Simulation summary

## YMnO3 in P6_3cm
LDA results
calculated lowest direct bandgap: 0.55 eV
experimental value: optical gap = 1.35 eV (powder, absorption edge)

## EuPO4 in P2_1/c
r2SCAN+D4 results
m_spin(Eu): 6.00 μ_B

## α-As
revPBE+D3 results
calculated band-gap energy: 0.00 eV
experimental value: As (grey amorphous): band gap = 1.2 eV (300 K)

## rock-salt CeN, r²SCAN-relaxed geometry
HISS results
calculated lowest direct bandgap: 0.38 eV

## UN in Fm-3m
HSE06 results
formation enthalpy: -1.67 eV atom⁻¹
experimental value: formation enthalpy = -290.8 kJ/mol (rock-salt)

## AgNbO3 in Pbcm, on the r2SCAN structure
G0W0@HSE06 results
calculated band-gap energy: 3.61 eV
experimental value: band gap = 2.8 eV (polycrystal, UV-vis absorption)

## K2AgVS4 in Fddd
vdW-DF3-opt2 results
lattice parameter a: 5.745 angstrom
cell parameter along the b axis: 12.746 angstrom
c: 21.871 angstrom
experimental value: a = 5.807, b = 12.939, c = 22.296 Å (diffraction, on the paper's own axes)

## KEuSiS4 in P2_1
B3LYP results
V/N: 27.5 Å³/atom
experimental value: volume = 24.64 Å³/atom (170 K, diffraction)

## cubic SiP2O7 in Pa-3
r²SCAN results
remark: the highest polar mode's
TO phonon wavenumber at the Brillouin zone centre: 1221 cm^-1

## Ba2HgS5 in Pnma, using the r2SCAN-rVV10 relaxed structure
G0W0@r2SCAN results
calculated band-gap energy: 3.26 eV

## cubic BAs in F-43m
BEEF-vdW results
TO phonon wavenumber at the Brillouin zone centre: 676 cm^-1
experimental value: zone-centre TO phonon = 695 cm⁻¹ (zinc blende, Raman scattering)

## Mn3Sn in P6_3/mmc
r²SCAN results
lattice parameter a: 5.801 angstrom
c: 4.613 angstrom
experimental value: a = 5.674, c = 4.537 Å (Ni3Sn (D0_19) type, Sn-saturated at 475-635 C, X-ray diffraction)

## orthorhombic I
r2SCAN+rVV10 results
lattice parameter a: 7.337 angstrom
cell parameter along the b axis: 4.545 angstrom
c: 9.757 angstrom
experimental value: a = 7.258, b = 4.783, c = 9.824 Å (293 K, selected crystallographic value, on the paper's own axes)

## Rh2S3 in Pbcn
MS2 results
V/N: 15.8 Å³/atom
experimental value: volume = 15.54 Å³/atom (diffraction)

## Sc5Si3 in P6_3/mcm
BEEF-vdW results
V/N: 19.5 Å³/atom

## Ba2GdInTe5 in Cmc21
r²SCAN results
remark: in its own antiferromagnetic order
net magnetization: 0.00 μB per atom